Simulation summary

Task: estimate the revTPSS result for hexagonal IrCo₃ (space group #187).
Answer: density of states within about 0.2 eV of the Fermi energy 1.087 states/eV per atom, avg. Fermi velocity vF 2.894 10⁵ m/s, spin polarization ratio near the Fermi energy -18.45 % and highest spin moment of any atom 1.719 Bohr magnetons

Q: What does WC give for wurtzite BP (space group P63mc)?
A: The cell volume per atom is 11.6 Å3/atom.
Measurements on BP (F-43m) find a volume of 11.68 Å³/atom (diffraction).